DFT results

| Formula | Symmetry | System | Method | Average volume per atom [Å^3/atom] | observed |
|---|---|---|---|---|---|
| YSc3N2 | P6_3/mmc | under 6 GPa | PET-OMat-S (machine-learned potential) | 16.0 | - |
| Hg2GeTe4 | I-4 | - | GGA-PBEsol | 31.8 | - |
| AlW4GeC2 | P-6m2 | - | GGA-PBEsol | 13.1 | - |
| Heusler AlCo2Nb | - | [001] axis strained uniaxially by -0.5% | GGA-PBEsol | 12.8 | - |
| Y2C3N6 | R-3c | - | GGA-PBEsol | 16.0 | - |
| LaCsAs | Imm2 | - | PET-OMat-S (machine-learned potential) | 37.0 | - |
| orthorhombic KCNS | - | [100] axis strained uniaxially by +3% | GGA-PBEsol | 20.8 | unstrained KCNS (Pbcm): volume = 20.93 Å³/atom (diffraction) |
| Cd4Pb2Se3Te3 | Cm | - | GGA-PBEsol | 32.0 | - |
| ZnNi9As2 | P4/mmm | - | GGA-PBEsol | 11.0 | - |
| RuAs4 | C222_1 | - | r²SCAN+D3(BJ) | 18.6 | - |
| zinc-blende beryllium sulphide | F-43m | -1% equibiaxial strain in (001) | SevenNet-l3i5 (machine-learned potential) | 14.3 | - |
| Cr2Rh2C | R-3m | - | GGA-PBEsol | 11.0 | - |
| L12 Ru3Nb | - | [110] axis strained uniaxially by +1.2% | GGA-PBEsol | 14.3 | - |
| MoGa12 | Im-3 | - | PET-OMat-S (machine-learned potential) | 17.6 | - |
| Ag6Ge2O7 | P2_1 | - | HSE | 15.1 | volume = 14.50 Å³/atom (diffraction) |
| ZrHfCN | P4mm | - | optB88-vdW | 12.4 | - |
| ZnPt2Sc | Fm-3m | - | HSE | 16.0 | - |
| Li5AsO5 | C2/m | - | HSE | 8.6 | - |
| Pb2Hg2MgSe5 | I-4m2 | - | HSE | 32.6 | - |
| Mo4W3 | I4/mmm | - | MACE-MPA-0 (machine-learned potential) | 15.8 | - |
| lanthanum trifluoride | P6_3/mmc | - | r²SCAN | 13.7 | volume = 13.70 Å³/atom (diffraction) |
| CaSr2O2I2 | C2/m | - | GGA-PBEsol | 26.1 | - |
| AuSr2AsO6 | C2/m | - | r²SCAN | 13.2 | - |
| K2LiTiCl6 | P-3m1 | - | GGA-PBEsol | 24.3 | - |
| Cd6TiO8 | Fm-3m | - | PET-MAD-S 1.6 (machine-learned potential) | 13.3 | - |
| Ga6AuLa | P4/mmm | -3% equibiaxial strain in (001) | r²SCAN | 19.1 | - |
| Pd2As | Cmc21 | - | GGA-PBEsol | 15.1 | volume = 14.98 Å³/atom (diffraction) |
| VTi4Se8 | C2/m | - | PET-OMat-S (machine-learned potential) | 20.8 | - |
| Fe2Si | P-3m1 | -0.8% uniaxial strain along [0001] | GGA-PBEsol | 10.4 | - |
| Ti3MoCoAl5 | P4mm | - | PET-OMat-S (machine-learned potential) | 15.1 | - |
| Al2Cu2NiPtTi2 | P-4m2 | - | BEEF-vdW | 14.0 | - |
| Mo3Se4Te2 | P3m1 | under 4 GPa | r²SCAN+D3(BJ) | 21.1 | - |